First-principles data

We ran PBEsol on tetragonal GdRu2Si2 [I4/mmm] and found that its density of states within about 0.2 eV of the Fermi level is 0.541 states/eV per atom, its spin polarisation near the Fermi level is -10.85 % and its largest spin moment on one atom is 6.813 μB. Measurements on GdRu2Si2 (I4/mmm) find an ordered moment of 6.98 μB (tetragonal ThCr2Si2-type, for Gd, 5 K, neutron powder diffraction).
We ran PET-OMat-S (machine-learned potential) on TaZr2CN2 [P3m1] (at 6 GPa) and found that its volume is 11.6 Å³ per atom.
We ran PBEsol on hexagonal ordered W0.5Mo0.5Co3 [P-6m2] (under +3.6% shear between [1-100] and [0001]) and found that its net moment is 0.19 μB per atom.
When full-Heusler MnCo2Ge is calculated with RPBE, the volume is 12.1 Å³ per atom.